DFT results

Q: What does vdW-DF-cx give for GaI2 [C2/m, No. 12]?
A: The average volume per atom is 40.2 Å³ per atom.
As measured, GaI2 (R3c) has a volume of 39.97 Å³/atom (diffraction).